Within r2SCAN meta-GGA, nickel monosilicide (space group Fm-3m) is found to have a density of states at the Fermi energy of 0.589 states/eV per atom, an average v$_F$ of 8.215 10⁵ m/s and an E − E(Pnma) of 595.5 meV per atom.
Within r2SCAN+D3(BJ), CuH$_3$Zn (space group Pm-3m) (at 3 gigapascals) is found to have a density of states at the Fermi energy of 0.170 states/eV per atom.
CoSb6Te2 (space group P-62m) (at 3 GPa) was studied in DFT (PBE), where its density of states at the Fermi energy equals 0.634 states/eV per atom.
molybdenum phosphide (space group P6$_3$/mmc) was studied in DFT (PBEsol) (remark: doubtful), where its density of states at the Fermi energy equals 0.448 states/eV per atom.
layered LiO$_2$Ti was studied in DFT (PBEsol), where its density of states at the Fermi energy equals 0.377 states/eV per atom.
Within DFT (PBEsol), NbO$_6$Sc$_2$Sr (space group R32) is found to have a density of states at the Fermi energy of 0.576 states/eV per atom.
Au5As (space group R32) was studied in WC, where its density of states at the Fermi energy equals 0.309 states/eV per atom.
Within WC, nickel (space group Fm-3m) is found to have a density of states at the Fermi energy of 1.617 states/eV per atom, an average v$_F$ of 3.031 10⁵ m/s, a spin polarisation near the Fermi level of -79.11 %, an elastic tensor component C$_{11}$ of 279.8 GPa, an elastic tensor component C$_{12}$ of 170.8 GPa and a maximum local spin moment of 0.664 μB. Experimentally, Ni (Fm-3m) has a C11 of 261.2 GPa (0 K), a C12 of 151 GPa and an ordered moment of 0.62 μB (for Ni, neutron scattering).
B1 silicon carbide was studied in DFT (PBE), where its density of states at the Fermi energy equals 0.163 states/eV per atom, its average v$_F$ equals 4.834 10⁵ m/s, its G$_H$ equals 197.2 GPa, its VRH-averaged elastic modulus E equals 467.1 GPa, its E − E(R3m) equals 737.7 meV per atom and its polycrystalline Poisson's ratio ν (Hill average) equals 0.184. In experiments on SiC (6H, P63mc), the Young's modulus is 401 GPa (ceramic, sintered with 0.6 wt% B and 2 wt% C, 1.9% porosity, 96% 6H, flexure with strain gages). In experiments on SiC (alpha, P63mc), the shear modulus is 192 GPa (293 K). In experiments on SiC (phase not stated), the Poisson's ratio is 0.17 (dense ceramic).
CdGeS$_2$ (space group I4/mcm) ((001)-plane biaxial strain: +3.6%, cell clamped out of plane) was studied in rev-vdW-DF2, where its density of states at the Fermi energy equals 0.363 states/eV per atom, its ΔE vs. the undeformed cell equals 4.172 meV per atom and its half-trace of the in-plane stress tensor (compression negative) equals 0.711 GPa.
Within MS2, TiN (space group Fm-3m) (at 9 GPa) is found to have a density of states at the Fermi energy of 0.395 states/eV per atom, an average v$_F$ of 7.552 10⁵ m/s, a G$_H$ of 220.9 GPa, a VRH-averaged elastic modulus E of 546.6 GPa, an elastic tensor component C$_{11}$ of 753.8 GPa and an elastic tensor component C$_{12}$ of 143.6 GPa. Experiment gives TiN (Fm-3m) at ambient pressure a shear modulus of 210 GPa (polycrystal, 298 K) and a Young's modulus of 350 GPa. Experiment gives TiN (cubic, Fm-3m) at ambient pressure a C11 of 625 GPa and a C12 of 171 GPa.
GeS$_2$SeSn$_2$Te$_3$ (space group P3m1) was studied in DFT-LDA, where its density of states at the Fermi energy equals 0.523 states/eV per atom.
BiMg$_2$N$_4$Nb (space group I-4m2) was studied in DFT (PBEsol), where its density of states at the Fermi energy equals 0.147 states/eV per atom.
Within DFT (PBEsol), Ag$_3$Cu$_2$GaNi$_2$ (space group Pmmm) (at 12 gigapascals) is found to have a density of states at the Fermi energy of 0.259 states/eV per atom.
β-cobalt was studied in DFT-LDA, where its density of states at the Fermi energy equals 1.176 states/eV per atom, its average v$_F$ equals 3.712 10⁵ m/s, its spin polarisation near the Fermi level equals -72.82 %, its G$_H$ equals 125.7 GPa, its VRH-averaged elastic modulus E equals 324.9 GPa and its elastic tensor component C$_{11}$ equals 357.7 GPa. Experiment gives it a Young's modulus of 199.7 GPa (β (fcc), 298 K) and a C11 of 225 GPa (298 K). Experiment gives Co (hcp, P63/mmc) a shear modulus of 75.8 GPa.
Within DFT (PBE), AgAl$_2$Cu (space group P2/m) ((001)-plane biaxial strain: +2.4%, cell clamped out of plane) is found to have a density of states at the Fermi energy of 0.328 states/eV per atom, an average v$_F$ of 9.200 10⁵ m/s, a ΔE vs. the undeformed cell of 11.15 meV per atom and a half-trace of the in-plane stress tensor (compression negative) of 4.434 GPa.
Within WC, AuCdSb (space group P4/nmm) (at 4 gigapascals) is found to have a density of states at the Fermi energy of 0.241 states/eV per atom.
Within DFT (PBE), Bi2SbS3 (space group P-3m1) (at 1.5 GPa) (remark: doubtful) is found to have a density of states at the Fermi energy of 0.570 states/eV per atom.
VW (space group Cmmm) ((001) biaxial strain, ε = +2%) was studied in revPBE, where its density of states at the Fermi energy equals 0.974 states/eV per atom, its average v$_F$ equals 4.629 10⁵ m/s, its ΔE vs. the undeformed cell equals 12.67 meV per atom and its half-trace of the in-plane stress tensor (compression negative) equals 6.756 GPa.
PdNiSi (space group F-43m) was studied in DFT (PBE), where its density of states at the Fermi energy equals 0.606 states/eV per atom, its average v$_F$ equals 6.707 10⁵ m/s, its elastic tensor component C$_{11}$ equals 165.2 GPa, its elastic tensor component C$_{12}$ equals 142.2 GPa and its elastic tensor component C$_{44}$ equals -9.92 GPa.
Within PBE+D3(BJ), O$_3$SeTa$_2$ (space group P3m1) is found to have a density of states at the Fermi energy of 1.346 states/eV per atom.
rock salt zirconium nitride (space group Fm-3m) (uniaxial strain ε = +3% along [001]) was studied in r2SCAN meta-GGA, where its density of states at the Fermi energy equals 0.337 states/eV per atom, its average v$_F$ equals 10.04 10⁵ m/s, its ΔE vs. the undeformed cell equals 15.31 meV per atom and its uniaxial stress σ (positive in tension) equals 12.96 GPa.
Within rev-vdW-DF2, CdIn (space group R-3m) is found to have a density of states at the Fermi energy of 0.419 states/eV per atom, an average v$_F$ of 15.56 10⁵ m/s and an E − E(Cmmm) of -2.68 meV per atom.
CCr$_2$MoN$_2$ (space group Amm2) (at 6 gigapascals) was studied in r2SCAN meta-GGA, where its density of states at the Fermi energy equals 0.550 states/eV per atom.